According to HSEsol, the lanthanum tin selenide La2SnSe5 (Pbam, #55) has an energy of formation of -1.62 eV per atom.
According to r2SCAN+U, Tl2Fe(SO4)2·6H2O (P21/c) has a volume of 11.0 Å³ per atom.
At the r2SCAN meta-GGA level, Mn3Co20B6 (Fm-3m) shows a volume of 9.8 Å³ per atom.
At the r2SCAN meta-GGA level, Co13Cu3 (Amm2) shows a volume of 10.8 Å³ per atom.
According to r2SCAN+U, orthorhombic Cr2Mo3O12 (Pbcn) has a net moment of 0.00 μB per atom.
According to r2SCAN+rVV10, the barium silver selenide BaAg2Se2 (C2/m, #12) has a volume of 26.1 Å³ per atom.
At the r2SCAN+rVV10 level, Si2Se (Cmcm, #63) shows a density of 3.27 g/cm³, an energy above competing phases of 53 meV/atom, a cohesive energy of 4.31 eV/atom and a states at Fermi level of 0.01 per eV per atom.
According to r2SCAN+U, n = 3 Ruddlesden-Popper Ca4Ti3O10 has a volume of 11.7 Å³ per atom.
According to r2SCAN+rVV10, Ag3AuS2 (R-3m) (no spin) has a density of 5.81 g/cm³ and a cohesive energy of 3.21 eV/atom. When Ag3AuS2 (uytenbogaardtite, R-3c) is measured, the density is 8.3 g/cm³.
At the PBEsol with the coupling to phonons level, the niobium germanide Nb5Ge4 (Pnma, #62) shows a Sommerfeld coefficient γ of 22.46 mJ/(mol K²).
According to HSE06 hybrid DFT, monoclinic sodium nickel dioxide has a calculated least direct gap of 2.34 eV.
At the r2SCAN+U level, olivine iron(III) phosphate (Pnma, #62) shows a bulk modulus of 61 GPa. Experiment gives FePO4 (P3121) a bulk modulus of 24.2 GPa (high-pressure neutron powder diffraction).
According to r2SCAN meta-GGA, the zirconium copper germanide Zr3Cu4Ge4 (Immm, #71) has a volume of 15.7 Å³ per atom.
According to r2SCAN meta-GGA, Ga-jadeite (NaGaSi2O6) has a calculated least direct gap of 5.42 eV.
According to r2SCAN meta-GGA, the yttrium iridium germanide YIrGe2 (Immm, #71) has a volume of 18.9 Å³ per atom.
According to a photovoltaic cell's simulation (drift-diffusion, with HSE06's gap and AMSET on r2SCAN's bands), SbSiTe3 (R-3, #148) has a cell efficiency in sunlight of 4.11 %, a fill factor in sunlight of 51 %, a short-circuit current per watt in sunlight of 430 mA/W and an open-circuit voltage in sunlight of 0.19 V.
According to r2SCAN meta-GGA, the (01-15) surface of TeO3 (R-3c) has a surface energy of 1.56 J/m².
At the r2SCAN+U+V level, the copper scandium sulfide CuSc5S8 (F-43m, #216) (element: Sc) shows a mean U by linear response in r2SCAN of 4.29 eV and a mean V to the ligands by linear response in r2SCAN of 0.44 eV.
According to r2SCAN+U, the barium chromium titanium oxide Ba2Cr2Ti4O13 (C2/m, #12) has a net moment of 0.00 μB per atom.
According to r2SCAN meta-GGA, the Co-Sn compound Co3Sn7 (Im-3m, #229) has a density of 8.69 g/cm³, an energy above competing phases of 123 meV/atom, a cohesive energy of 3.58 eV/atom and a states at Fermi level of 0.32 per eV per atom.
At the DFT (PBEsol) level, the zirconium tantalum nitride ZrTaN (P4/nmm, #129) shows a bulk modulus of 230 GPa.
At the r2SCAN meta-GGA level, the niobium rhodium antimonide NbRhSb (F-43m, #216) shows a net moment of 0.33 μB per atom.
At the r2SCAN meta-GGA level, the cerium yttrium sulfide CeY4S7 (Cm, #8) (remark: the magnetic order is undecided) shows a largest atomic moment of 0.99 μB, a magnetisation of 0.00 T and a size of the spin polarisation at Fermi level of 0.00 %.
At the r2SCAN meta-GGA level, monoclinic trizinc diborate shows a shear modulus of 31 GPa and a Young's modulus of 85 GPa.